With PBEsol, we obtain for CrCu3Te2Se2 in Cmm2 an average volume per atom of 22.7 A^3/atom. With r2SCAN, we obtain for CrFePd$_8$Au$_2$ in Fmmm (remark: not the ground state) an average volume per atom of 15.2 A^3/atom. With HISS, we obtain for Zr3Ti3Ge2As in P-62m an average volume per atom of 17.6 A^3/atom. Measurements on BaCO3 (Pnma) find a volume of 15.19 Å³/atom (diffraction). With PBEsol+D3(BJ), we obtain for monoclinic BaCO$_3$ in P2$_1$/m an average volume per atom of 14.9 A^3/atom. Calculations on Pt$_2$NiRu$_5$ in I4/mmm with PBEsol yield an average volume per atom of 13.4 A^3/atom. Calculations on HfRhPtGa in I-4m2 with vdW-DF3-opt1 yield an average volume per atom of 15.5 A^3/atom. With rVV10, we obtain for Hf$_3$S$_2$Se$_2$Te$_2$ in C2/m an average volume per atom of 27.3 A^3/atom. With r²SCAN+SOC, we obtain for Pt$_4$Ge$_4$Te$_3$S in R3 an average volume per atom of 20.0 A^3/atom. Calculations on Mg$_2$Al$_3$InO$_8$ in Cm with r2SCAN yield an average volume per atom of 9.3 A^3/atom. With vdW-DF3-opt2, we obtain for VCo in Cmmm an average volume per atom of 11.4 A^3/atom. Calculations on Ge$_3$Si$_3$C$_2$ in Cm with PET-OMat-S (machine-learned potential) yield an average volume per atom of 15.8 A^3/atom. As measured, unstrained TmBi2O4Br (P4/mmm) has a volume of 16.95 Å³/atom (diffraction). With MACE-MPA-0 (machine-learned potential), we obtain for TmBi$_2$O$_4$Br in P4/mmm (-1.5% isotropic strain within the (001) plane) an average volume per atom of 17.2 A^3/atom.